DFT results

With HISS, we obtain for KAgC₂ (P4/mmm) (remark: without LO-TO splitting) a highest phonon wavenumber at q = 0 (without LO–TO splitting) of 2111 1/cm. Experimentally, it has a highest zone-centre phonon of 1963 cm⁻¹ (Raman).
With PET-OMat-S (machine-learned potential), we obtain for LaZn₃Ge (I4mm) an incompressibility of 71 GPa.
Calculations on PdPtF₆ (R3̄) with DFT-r2SCAN yield an average volume per atom of 13.2 Å3/atom. As measured, it has a volume of 13.11 Å³/atom (diffraction).
Calculations on SnO (P6₃mc) with r2SCAN+rVV10+SOC yield an average volume per atom of 16.6 Å3/atom. In experiments on SnO (P4/nmm), the volume is 17.46 Å³/atom (diffraction).
With DFT-r2SCAN, we obtain for Al₇PAs₄Sb₂ (R3m) an electron effective mass m* of 0.35 m₀.
With AM05, we obtain for SrCaNI (P-3m1) (-0.5% biaxial strain in the (0001) plane) a calculated direct gap E_g,dir of 2.152 eV.
Calculations on MgHfN₂ (I4₁/amd) (+1.2% axial strain in the [100] direction) with PBEsol on HSE06 bands with spin–orbit coupling yield a μ_n (directional avg., T = 300 K) of 434.2 cm² V⁻¹ s⁻¹, an electron mobility along the stress direction at room temperature of 554.9 cm² V⁻¹ s⁻¹ and an average μ_e perpendicular to the stress direction at room temperature of 373.9 cm² V⁻¹ s⁻¹.
Calculations on BaMg₃O₄ (Pm3̄m) with vdW-DF2 (remark: doubtful: the gap is so narrow that the bands may be inverted) yield a harmonic average of the effective mass of holes over crystal directions of 0.592 m₀.
Calculations on Ca₂PBr (R3̄m) (using the Ca₂PI cell parameters) with DFT-PBEsol yield a c33 of 44.80 GPa, a c44 of 9.06 GPa, a Poisson's ratio (Voigt–Reuss–Hill average) of 0.251, an isotropic aggregate V_P of 4.084 km s⁻¹, a v_t (polycrystal) of 2.354 km s⁻¹ and a Debye temperature Θ_D from the average sound velocity of 254.4 K.
Calculations on CaZn₂PI₃ (Pm) with DFT-r2SCAN (remark: doubtful) yield an electron effective mass m* of 0.44 m₀.
Calculations on FeIrSi₂ (P4/mmm) with DFT-PBEsol yield an average volume per atom of 11.8 Å3/atom.
Calculations on Sc₂S₂O₆ClF (Pm) with DFT-r2SCAN yield an average volume per atom of 16.1 Å3/atom.